DFT results

MACE-MPA-0 (machine-learned potential) predicts that Sc₂Rb₂F₄Br₃Cl in I4mm, #107 (-3% biaxial strain parallel to (001)) has a total energy per atom referenced to zero strain of 19.68 meV atom⁻¹ and an average in-plane stress (tensile positive) of -4.400 GPa.
WC predicts that PtSnHf₂S₈ in C2/m, #12 (remark: doubtful: it includes the strain energy of another functional's geometry) has a formation energy per atom of -0.94 eV per atom.
DFT (LDA) predicts that SrNaAs in F-43m, #216 (remark: without LO-TO splitting) has a top zone-centre optical mode of 165 cm-1.
GFN1-xTB (tight binding) predicts that Ga3AlN4 in R3m (+0.8% uniaxial strain along [11-20]) has a total energy per atom referenced to zero strain of 0.355 meV atom⁻¹ and a uniaxial normal stress (compression negative) of 1.119 GPa.
DFT-r2SCAN predicts that Al₂CaSe₄ in Cccm, #66 has a lowest zone-centre optic mode frequency (negative when imaginary) of 42.32 cm-1.
MACE-MPA-0 (machine-learned potential) gives GaTaTiC in P-3m1, #164 (+3% (0001) biaxial strain, out-of-plane dimension fixed) (remark: without LO-TO splitting) a top zone-centre optical mode of 540 cm-1.
DFT-PBEsol predicts that TaTiCN in Pmn21 has a lowest zone-centre optic mode frequency (negative when imaginary) of 138.6 cm-1, an e-ph coupling constant of 0.355 and a conduction-electron mean free path at 300 K of 7.286 nm.
DFT-r2SCAN predicts that chalcopyrite TlAgSe₂ (-1.5% biaxial strain parallel to (100)) has a total energy per atom referenced to zero strain of 1.380 meV atom⁻¹ and an average in-plane stress (tensile positive) of -0.509 GPa.
GFN1-xTB (tight binding) gives AlGa₃P₄ in R3m, #160 a lowest zone-centre optic mode frequency (negative when imaginary) of 58.39 cm-1.
r2SCAN+SOC predicts that Sn₂CuTi₆ in P-62m, #189 has a formation energy per atom of -0.25 eV per atom.
SevenNet-0 (machine-learned potential) predicts that Co₃Ru₃NbTa in P4mm, #99 has a polycrystalline shear modulus in the Voigt-Reuss-Hill approximation of 44.20 GPa, a modulus of elasticity (Hill average) of 124.5 GPa, a C11 of 262.7 GPa, a C12 of 199.1 GPa, a C13 of 209.1 GPa and a C33 of 288.5 GPa.
DFT-HSE06 predicts that PdOsLa₂ in Amm2, #38 has a mean atomic volume of 24.1 A^3/atom.
DFT-HSE06 predicts that B₃N₂P in Imm2, #44 (-1.5% (100) biaxial strain, out-of-plane dimension fixed) has a calculated min. direct gap of 1.706 eV.
vdW-DF2 predicts that Ta₃CN₂ in Amm2, #38 has a formation energy per atom of -0.87 eV per atom.
r2SCAN+rVV10 gives Ta2MoCu6Al3 in Cmmm a mean atomic volume of 13.4 A^3/atom.
PET-MAD-S 1.6 (machine-learned potential) predicts that Rb2PdF2I2 in Pmm2 (remark: without LO-TO splitting) has a top zone-centre optical mode of 395 cm-1.
DFT-PBEsol gives Al₅IrLa in P4/mmm, #123 (remark: without LO-TO splitting) a top zone-centre optical mode of 366 cm-1.
DFT-r2SCAN predicts that Zn₄Cd₂TeSSe₄ in P1, #1 has a harmonic average of the effective mass of holes over crystal directions of 0.290 m_0, a polycrystalline shear modulus in the Voigt-Reuss-Hill approximation of 23.84 GPa, a modulus of elasticity (Hill average) of 63.00 GPa, a highest phonon frequency at q = 0 for the cell used in the calculation of 282.8 cm-1, a CdZn₂SSe₂–CdZn₂TeSe₂ mixing energy (Cm endmembers as reference) of 7.198 meV atom⁻¹ and a νH of 0.321.
PBEsol+SOC predicts that GaNaSbH in P3m1, #156 has a calculated bandgap of 0.60 eV.
PBEsol+SOC gives Co₂Zn₃Y in Cmmm, #65 a D(E) averaged from about 0.2 eV below to about 0.2 eV above EF of 0.728 states/eV per atom, a max. atomic spin moment ms of 1.047 μB and a largest absolute orbital contribution to an atom's magnetic moment of 0.056 μB.
DFT-PBEsol predicts that Mg3RhCu2 in P4/mmm has a D(E) averaged from about 0.2 eV below to about 0.2 eV above EF of 0.328 states/eV per atom, a polycrystalline shear modulus in the Voigt-Reuss-Hill approximation of 41.69 GPa, a modulus of elasticity (Hill average) of 108.2 GPa, a C11 of 118.2 GPa, a C12 of 81.65 GPa and a C13 of 74.71 GPa.
DFT-PBEsol predicts that Sc2HfN2 in R-3m has a formation energy per atom of -1.65 eV per atom.
As measured, unstrained YN (Fm-3m) has a volume of 14.50 Å³/atom (diffraction). PET-OMAD-S (machine-learned potential) gives rock-salt YN in Fm-3m, #225 (+1% biaxial strain parallel to (001)) a mean atomic volume of 14.5 A^3/atom.
DFT (LDA) predicts that Pb₄SSe₂Te in R3m, #160 (pressurized to 6 GPa) (remark: without LO-TO splitting) has a top zone-centre optical mode of 223 cm-1.